First-principles data

tetragonal AuIn [P4/mmm, tetragonal] by MACE-MPA-0 (machine-learned potential) => lowest zone-centre optic mode frequency (negative when imaginary) 49.84 cm^-1
trigonal InGa3S4 [P3m1, trigonal], +3% uniaxial deformation along [1-100] by PBE+D3(BJ) => calculated lowest direct bandgap 0.944 eV
orthorhombic CaBr2 [Pnnm, orthorhombic], lattice parameters set to CaCl2 values by DFT-r2SCAN => electron effective mass 0.70 m0
CsRbGe2Cl6 [Pm], +1.6% uniaxial strain along [100] by DFT-r2SCAN => calculated lowest direct bandgap 4.078 eV
cubic KAgSnF6 [F-43m, cubic] by PET-MAD-S 1.6 (machine-learned potential) => cell volume per atom 18.5 Å^3/atom
trigonal LuYO3 [P3m1, trigonal], [11-20] axis strained by +1%, remaining dimensions unchanged by DFT-PBEsol => strain energy per atom 1.048 meV/atom, longitudinal stress in uniaxial tension (+) or compression (−) 2.592 GPa
rhombohedral Al4As3Sb [R3m, rhombohedral] by HSEsol => calculated lowest direct bandgap 1.497 eV
orthorhombic SrZrO3 [Amm2, orthorhombic] by DFT-PBE => heat of formation -3.26 eV per atom; vs measured: SrZrO3 (Pnma): formation enthalpy -1767.3 kJ/mol (298 K)
RhCo4Ni [Cm] by PET-OMat-S (machine-learned potential) => isotropic shear modulus μ (Hill approximation) 90.56 GPa, isotropic Young's modulus in the Voigt–Reuss–Hill (VRH) scheme 228.6 GPa
monoclinic FeCd13 [C2/m, monoclinic] by DFT-PBEsol => distance from cadmium to the closest atom in its first coordination shell 2.841 Å, longest Cd–X distance (X = first-shell neighbor) 3.594 Å
Al2NP [P-6m2] by PBE+D3(BJ) => lowest zone-centre optic mode frequency (negative when imaginary) -279.6 cm^-1
monoclinic SiO2 [C2/c, monoclinic], under biaxial strain of -2.25% in the (001) plane, other dimensions fixed by DFT-PBE (remark: doubtful) => orientationally averaged effective hole mass (harmonic average) 2.748 m0
trigonal GeSiC2 [P3m1, trigonal], biaxial ε_∥ = +2%, (0001) plane by PET-OMat-S+D3(BJ) (machine-learned potential) => strain energy per atom 13.83 meV/atom, avg. in-plane stress (+ = tension) 9.544 GPa
3C-SiC [F-43m, cubic] by DFT-PBEsol => calculated bandgap 1.25 eV; vs measured: band gap 2.3 eV (3C, indirect)
rock-salt ZrN by DFT-r2SCAN => D(E) averaged from about 0.2 eV below to about 0.2 eV above E_F 0.324 states/eV per atom, average v_F 10.47 10⁵ m/s, isotropic shear modulus μ (Hill approximation) 159.7 GPa, isotropic Young's modulus in the Voigt–Reuss–Hill (VRH) scheme 398.8 GPa, c11 561.2 GPa, c12 116.2 GPa; vs measured: shear modulus 153 GPa (rock salt, average shear modulus), Young's modulus 510 GPa (fcc), C11 471 GPa (295 K, neutron scattering), C12 88 GPa (rock salt)
LaAl3O6 [P3m1] by DFT-r2SCAN (remark: doubtful: it includes the strain energy of another functional's geometry) => heat of formation -2.93 eV per atom
tetragonal TiO2 [P42/nmc, tetragonal], under 4 GPa by DFT-PBEsol => volume change -2.373 %
monoclinic GaAlN2 [Pm, monoclinic], biaxial ε_∥ = -2.4%, (010) plane by DFT-PBEsol => cell volume per atom 10.6 Å^3/atom
tetragonal Pb2ZrHfO6 [P4mm, tetragonal], lattice parameters set to Pb2ZrTiO6 values by DFT-PBE => calculated lowest direct bandgap 2.799 eV
orthorhombic SnSiO4 [Cmmm, orthorhombic], under biaxial strain of +2.4% in the (010) plane, other dimensions fixed by DFT-PBEsol => mean nearest-neighbour distance 1.883 Å, distance from oxygen to the closest atom in its first coordination shell 1.816 Å, longest O–X distance (X = first-shell neighbor) 2.279 Å
tetragonal SrCaZr2O6 [P4/mmm, tetragonal], lattice parameters set to SrCaTi2O6 values by DFT-PBE => calculated lowest direct bandgap 3.558 eV
trigonal GaGe2InTe5 [P3m1, trigonal] by optB86b-vdW (remark: doubtful: it includes the strain energy of another functional's geometry) => heat of formation -0.17 eV per atom
InBP2 [P-4m2], +3% biaxial strain in the (001) plane, other dimensions held by LAK => calculated bandgap 0.89 eV
rhombohedral ZrSn3S8 [R-3m, rhombohedral] by DFT-HSE06 => calculated lowest direct bandgap 1.606 eV
rhombohedral La2PtGeO6 [R-3, rhombohedral], lattice parameters set to La2PtSiO6 values by DFT-PBEsol => mean nearest-neighbour distance 2.012 Å, mean bond length between the Ge site and its 6 nearest neighbours 1.894 Å
kesterite Cu2HgSnS4 by HSEsol => calculated bandgap 0.47 eV; vs measured: Cu2HgSnS4 (I-42m): band gap 0.83 eV (powder, UV/Vis/NIR diffuse reflectance)
monoclinic TiSi5N8 [Pm, monoclinic] by DFT-PBEsol => calculated lowest direct bandgap 2.292 eV
FeB-type LaCu by DFT-PBEsol (remark: doubtful) => D(E) averaged from about 0.2 eV below to about 0.2 eV above E_F 0.687 states/eV per atom
Ba2HfZrO6 [P4/mmm], +2.25% uniaxial strain along [001] by DFT-PBEsol (remark: doubtful) => longest Hf–X distance (X = first-shell neighbor) 2.116 Å
monoclinic BaPbTi2O6 [Pm, monoclinic], under biaxial strain of -1.5% in the (001) plane, other dimensions fixed by DFT-PBE => orientationally averaged effective hole mass (harmonic average) 0.594 m0
trigonal HfSSe [P3m1, trigonal] by PBE+D3(BJ) => static relative permittivity 35.4; vs measured: HfSSe (CdI2 type, P-3m1): static permittivity 37 (in the basal plane, 298 K, infrared reflectance)
tetragonal RbZn2Al2 [I4/mmm, tetragonal] by DFT (LDA) => heat of formation 0.15 eV per atom